Computed values

When smithsonite (ZnCO$_3$) [R-3c] is calculated with DFT-r2SCAN (remark: without LO-TO splitting), the top zone-centre optical mode is 1417 cm-1. In experiments on ZnCO3 (R-3c), the highest zone-centre phonon is 1408 cm⁻¹ (powder, Raman).
We ran DFT-PBEsol on rhombohedral AgScSeTe [R-3m] (at a pressure of 0.5 GPa) (remark: without LO-TO splitting) and found that its top zone-centre optical mode is 225 cm-1.
When monoclinic PbNiZr$_2$ [P2$_1$/m] (in the Zr$_2$NiGe lattice) is calculated with DFT-r2SCAN (remark: without LO-TO splitting), the top zone-centre optical mode is 261 cm-1.
We ran DFT-HSE06 on NbVMo4 [Cmmm] (remark: without LO-TO splitting) and found that its top zone-centre optical mode is 291 cm-1.
When trigonal SrRbSbCl$_6$ [P312] is calculated with DFT-PBEsol (remark: without LO-TO splitting), the top zone-centre optical mode is 240 cm-1.
When hexagonal TiS [P6$_3$/mmc] (-2.4% biaxial strain parallel to (10-10)) is calculated with DFT (LDA) (remark: without LO-TO splitting), the top zone-centre optical mode is 397 cm-1.
When ZrTiTe4 [P2/m] is calculated with BEEF-vdW (remark: without LO-TO splitting), the top zone-centre optical mode is 232 cm-1.
We ran Tersoff (force field) on orthorhombic ordered Ge$_{0.3}$Si$_{0.7}$ [Imm2] (uniaxial strain ∥ [010]: +1%, transverse dimensions constant) (remark: without LO-TO splitting) and found that its top zone-centre optical mode is 518 cm-1. When Ge0.3Si0.7 (alloy, Fd-3m) is measured, the highest zone-centre phonon is 499 cm⁻¹ (film, Raman).
When orthorhombic SnAl$_5$ [Cmmm] is calculated with PET-OMAD-S (machine-learned potential) (remark: without LO-TO splitting), the top zone-centre optical mode is 270 cm-1.
We ran DFT-HSE06 on HfMoN [P4/nmm] (remark: without LO-TO splitting) and found that its top zone-centre optical mode is 600 cm-1.
We ran DFT-HSE06 on monoclinic SnAg$_4$Sb [C2/m] (remark: without LO-TO splitting) and found that its top zone-centre optical mode is 163 cm-1.
We ran HSE06+D3 on trigonal ordered In$_{0.25}$Ga$_{0.75}$Te$_{0.75}$S$_{0.25}$ [P3m1] (+2% biaxial strain parallel to (0001)) (remark: without LO-TO splitting) and found that its top zone-centre optical mode is 285 cm-1.
We ran DFT-HSE06 on orthorhombic PbSiGe$_2$ [Pmm2] (remark: without LO-TO splitting) and found that its top zone-centre optical mode is 356 cm-1.
When rhombohedral ZnCd$_4$Mg$_2$S$_7$ [R3m] is calculated with DFT-PBEsol (remark: without LO-TO splitting), the top zone-centre optical mode is 390 cm-1.
When monoclinic TeSe$_2$ [C2] (uniaxial strain ε = -3% along [010]) is calculated with HSE06+D3 (remark: doubtful: the cell may not be fully relaxed; without LO-TO splitting), the top zone-centre optical mode is 237 cm-1.
When orthorhombic Pd$_8$CuCo [Cmmm] (at a pressure of 3 GPa) is calculated with EAM (force field) (remark: without LO-TO splitting), the top zone-centre optical mode is 241 cm-1.